Simulation summary

* K₂Sc₂Bi₂Se [I4/mmm], antimony-on-selenium substitution (Sb(Se)), 1-in-5 replacement: TM N(E) within ~0.4 eV of EF 0.306 states/eV per atom
* hexagonal ZnSe, silicon-on-zinc substitution (Si(Zn)), 1-in-18 replacement: HSE06 energy of substitution 3.20 eV
* MgCd2Hg2Te5 [Cm], Zn substituting for Hg (site 1 of 2), 1 in 6: PBE0 calculated largest energy gap near the Fermi level 1.844 eV, calculated highest occupied to lowest unoccupied eigenvalue gap 1.844 eV
* La₂IrRhB₂N₂ [P4̄m2], (001) slab, d_slab = 15.0 Å: r²SCAN surface energy 1.03 J m⁻²
* K₂NaCuF₆ [Fm3̄m]: r²SCAN lattice parameter a 8.179 Å; vs experimental value: a = 8.203 Å (cubic elpasolite)
* YRuPdSi2 [I-4m2], Ga substituting for Si, 1 in 10: PET-MAD-S 1.6 (machine-learned potential) energy of substitution 0.58 eV
* CaMnC₂O₆ [R3̄], lanthanum-on-calcium substitution (La(Ca)), 1-in-4 replacement: r²SCAN total magnetic moment per cell 19 μ_B, maximum spin magnetic moment on a single atom 4.504 μ_B
* YbBr₂ [Pnnm], (001) slab, d_slab = 10.6 Å: SCAN+rVV10 surface energy 0.55 J m⁻²
* Ca₅Mg₄Y [P4/mmm], (101) slab, d_slab = 3.8 Å: r²SCAN average distance from each atom to its closest neighbor 3.383 Å, slab thickness d between the centres of the outermost atoms 3.712 Å, min. internuclear distance 3.307 Å
* zircon GdVO₄, chlorine-on-oxygen substitution (Cl(O)), 1-in-24 replacement: HSE06 (remark: doubtful) calculated largest energy gap near the Fermi level 2.624 eV
* ordered Ga₀.₆Al₀.₄P₀.₈Sb₀.₁As₀.₁ [Pm]: B3LYP (remark: doubtful: it includes the strain energy of another functional's geometry) excess enthalpy over a mechanical mixture of R3m Ga₃Al₂P₄As and R3m Ga₃Al₂P₄Sb 1.263 meV atom⁻¹
* ZrCu₅ [P6/mmm], neutral vacancy on the copper sublattice (V(Cu)) (12-fold site), 36-atom supercell: TM N(E) within ~0.4 eV of EF 0.718 states/eV per atom
* Be3Cd2Zn2Se7 [Cm], As substituting for Se (site 2 of 7), 1 in 21: HSE06 (remark: doubtful: it includes the strain energy of another functional's geometry) energy of substitution 2.63 eV
* Pt₄Ag, (101) film, thickness ≈ 10 Å, indexed as {531} in the underlying cubic cell, Pd substituted for the outermost Pt: HSE06 workfunction 4.80 eV
* Ti₇As₂S₂ [Imm2], oxygen-on-sulfur substitution (O(S)), 1-in-6 replacement: r2SCAN+rVV10 N(E) within ~0.4 eV of EF 0.614 states/eV per atom
* BaSi₄O₉ [P6̄c2], indium-on-silicon substitution (In(Si)) (6-fold site), 1-in-8 replacement: r²SCAN 589 nm reflectivity 4.229 %, index of refraction at 589 nm 1.513, extinction coefficient k at 589 nm 0.065, index of refraction at 193 nm 1.892, extinction coefficient k at 193 nm 0.050
* RaI₄ [P1̄]: r²SCAN (remark: doubtful) effective mass of electrons 0.62 mₑ
* Al₅N₂PSbAs [Cm]: r²SCAN formation enthalpy -0.62 eV atom⁻¹
* MnAl [Pmma], (100) slab, d_slab = 21.3 Å: vdW-DF-cx N(E) within ~0.2 eV of EF 0.689 states/eV per atom, spin polarization near the Fermi level -33.84 %, maximum spin magnetic moment on a single atom 2.667 μ_B
* SrMgPd2 [R-3m], (11-20) surface, 13.5 Å film: GGA-PBEsol workfunction 3.56 eV
* TaRuCoGa [F4̄3m]: SevenNet-0 (machine-learned potential) atomic volume 14.2 Å^3/atom
* KCd₄As₃ [R3̄m], sulfur-on-arsenic substitution (S(As)) (8-fold site), 1-in-12 replacement: r²SCAN lattice parameter a 4.519 Å, c 35.92 Å, average distance from the impurity site to the 8 nearest atoms 2.959 Å, lattice volume change on a per-atom basis 0.161 %
* MgCdZnS₃ [P6₃mc], (101̄0) slab, d_slab = 6.9 Å: GGA-PBEsol calculated band gap Eg 0.40 eV
* RuPtNi₂Al₄ [P4/mmm], copper-on-nickel substitution (Cu(Ni)) (site 1 of 2), 1-in-8 replacement: r²SCAN energy of substitution 0.78 eV
* ordered CuIn₀.₅Ga₀.₅Te₂ [I4̄2m]: M11 calculated largest energy gap near the Fermi level 4.764 eV, calculated highest occupied to lowest unoccupied eigenvalue gap 4.764 eV; vs experimental value: CuIn0.5Ga0.5Te2 (alloy, I-42d): band gap 1.27 eV (film, optical absorption)
* WRu₂Zn [Fm3̄m]: r2SCAN+SOC atomic volume 14.0 Å^3/atom
* RbHS [R3m], (112̄0) slab, d_slab = 15.5 Å: MVS valence band maximum below the vacuum level 4.96 eV
* Mn₃Au₄ [I4/mmm], (110) slab, d_slab = 4.7 Å: r²SCAN (remark: not the ground state) net spin moment 1.96 μB/atom
* LuHOSe [P2₁/m]: r²SCAN atomic volume 15.9 Å^3/atom
* Ni₈Ga₂Sb [C2/m]: PET-OMat-S (machine-learned potential) formation enthalpy -0.21 eV atom⁻¹
* Ti₄Ru₅Sn [P4/mmm]: LDA N(E) within ~0.2 eV of EF 0.224 states/eV per atom
* PdNi₂Al₃ [P4/mmm], (101) slab, d_slab = 11.1 Å: r²SCAN calculated band gap Eg 0.00 eV